{"formula": "AlB2AsPSb", "sg": "Cm", "xc": "GGA-PBEsol", "modulus of rigidity (Hill average) [GPa]": 70.37, "VRH Young's modulus [GPa]": 171.3, "Γ-point frequency of the computational cell's topmost phonon branch [cm-1]": 687.9, "mixing energy relative to AlB2P2Sb and AlB2As2Sb in the P3m1 structure [meV per atom]": 0.543, "νH": 0.217, "empirically predicted hardness HV [GPa]": 10.62}
{"formula": "RuSn2", "sg": "I4/mcm", "xc": "r²SCAN+SOC", "volume per atom [A^3/atom]": 19.6, "lab value": "volume 19.37 Å³/atom (diffraction)"}